PET-OMat-S (machine-learned potential) run on delafossite PdCoO2 (R-3m, No. 166) finished: lowest optical phonon at the zone centre (negative if imaginary) = 157.0 cm⁻¹
LDA run on Ca2 Cd1 O6 Te1 (R3, No. 146) finished: volume = 13 Å³ per atom
HSE run on Br2 Cl2 Hg1 Na2 (Cmmm, No. 65) finished: computed band gap = 2.8 eV
LAK run on Ba2Pb2As2O (I4/mmm), on the lattice of Ba2Ca2As2O finished: density of states within about 0.2 eV of the Fermi level = 0.081 states/eV per atom
HSE run on V3Cu2 (I4/mmm), at 9 GPa finished: computed band gap = 0.0 eV
GGA-PBEsol run on Hf2TiIr9 (P-3m1) finished: volume = 15 Å³ per atom
PET-OMat-S (machine-learned potential) run on ordered Hg0.5Zn0.5GeTe2 (C2/m, No. 12) finished: volume = 27 Å³ per atom
r²SCAN run on Hf-Cu-Al compound HfCuAl (P4/nmm, No. 129) finished: phonon-limited resistivity at 300 K = 28 μΩ cm
GAM run on Na1 S1 Sc1 Se1 (R3m, No. 160) finished: electron effective mass = 1.21 electron masses
HSE run on Hf-Mo-Fe compound Hf2MoFe (Fm-3m, No. 225) finished: formation energy = 0.3 eV per atom
rSCAN run on wurtzite cadmium oxide finished: volume = 16 Å³ per atom; vs expt.: CdO (Fm-3m): volume = 12.94 Å³/atom (diffraction)
GGA-PBEsol run on RbAlBr6 (rubidium aluminum bromide) (P1, No. 1) finished: bulk modulus = 5 GPa